Calculated properties

Q: What does r2SCAN give for Cu<sub>7</sub>Ni<sub>14</sub>RbTe<sub>2</sub>Zn<sub>5</sub> (P4mm)?
A: The ΔE<sub>f</sub> is -0.13 eV atom⁻¹.

Q: What does r2SCAN give for BaHfP<sub>2</sub> (R-3m)?
A: The ΔE<sub>f</sub> is -1.32 eV atom⁻¹.

Q: What does r²SCAN+rVV10 give for ordered Na<sub>0.5</sub>Li<sub>0.5</sub>ScTe<sub>2</sub> (P-3m1)?
A: The ΔE<sub>f</sub> is -1.40 eV atom⁻¹.

Q: What does r2SCAN give for CdSiO3 (P-1)?
A: The ΔE<sub>f</sub> is -2.37 eV atom⁻¹.
Experimentally, CdSiO3 (phase not stated) has a formation enthalpy of -284.5 kcal/mol, or -2.467 eV/atom (298 K).

Task: estimate the r2SCAN result for CuHoO<sub>4</sub>Zn<sub>2</sub> (P-3m1).
Answer: ΔE<sub>f</sub> -2.11 eV atom⁻¹

Q: What does r2SCAN give for Cu<sub>4</sub>GaLa (Cmmm)?
A: The ΔE<sub>f</sub> is -0.27 eV atom⁻¹.

Task: estimate the r2SCAN result for Cs2TeBrClF4 (P-1).
Answer: ΔE<sub>f</sub> -2.24 eV atom⁻¹

Q: What does HSE06 give for NaCu3Hf2O6 (C2/m)?
A: The ΔE<sub>f</sub> is -2.22 eV atom⁻¹.

Q: What does HSE06 give for CrVO4-type indium phosphate?
A: The ΔE<sub>f</sub> is -2.13 eV atom⁻¹.

Q: What does HSE06 give for O<sub>4</sub>PdZn<sub>2</sub> (Cmmm)?
A: The ΔE<sub>f</sub> is -0.96 eV atom⁻¹.

Q: What does HSE06 give for Be<sub>2</sub>F<sub>6</sub>Mg (I4/mmm)?
A: The ΔE<sub>f</sub> is -3.46 eV atom⁻¹.

Q: What does r2SCAN give for CaSb (P6<sub>3</sub>/mmc)?
A: The ΔE<sub>f</sub> is -1.09 eV atom⁻¹.

Q: What does HSE06+D3 give for AlInSe<sub>3</sub> (P6<sub>1</sub>)?
A: The ΔE<sub>f</sub> is -0.81 eV atom⁻¹.

Task: estimate the r²SCAN+rVV10 result for Ta (Pm-3n).
Answer: ΔE<sub>f</sub> 0.02 eV atom⁻¹

Q: What does r2SCAN give for BaB<sub>2</sub>C<sub>5</sub>H<sub>2</sub> (C2/m)?
A: The ΔE<sub>f</sub> is -0.20 eV atom⁻¹.

Task: estimate the r²SCAN+rVV10 result for SnSe2 (I-42d).
Answer: ΔE<sub>f</sub> -0.38 eV atom⁻¹
Measurements on SnSe2 (P-3m1) find a formation enthalpy of -120 kJ/mol (298 K, thermochemical tables).